TaNb3N4 (space group Pmm2) by PET-OMAD-S (machine-learned potential) → volume per atom 10 Å3/atom
SnPb2S3 (space group I4/mmm), +0.75% uniaxial strain along [001] by AM05+SOC → volume per atom 25 Å3/atom
γ-GeMg2O4 by DFT-LDA → volume per atom 10 Å3/atom [experiment: volume = 10.01 Å³/atom (diffraction)]
ordered Na2MgSe0.5S1.5 (space group Fmm2, #42) by r²SCAN → volume per atom 25 Å3/atom
BaCoCuO5Y (space group P4mm, #99) by GGA-PBEsol → volume per atom 12 Å3/atom
In4NP2Sb (space group R3m, #160), (0001) biaxial strain, ε = +0.5% by WC → volume per atom 25 Å3/atom
Rb2NaBiCl6 (space group P4/mmm), +2% biaxial strain in the (001) plane by PET-OMAD-S+D3(BJ) (machine-learned potential) → volume per atom 32 Å3/atom
oP10-B4Cr by PET-OMat-S (machine-learned potential) → volume per atom 7 Å3/atom [experiment: B4Cr (Immm): volume = 7.45 Å³/atom (diffraction)]
As3GaIn2 (space group Imm2, #44) by GGA-PBE → volume per atom 28 Å3/atom
ordered CsPbCl1.5Br1.5 (space group P-4m2, #115) by PET-MAD-S 1.6 (machine-learned potential) → volume per atom 39 Å3/atom
Pb4Ge5C (space group R3m) by PET-MAD-S 1.6 (machine-learned potential) → volume per atom 28 Å3/atom
CGeSn2 (space group P63mc, #186) by GGA-PBE → volume per atom 23 Å3/atom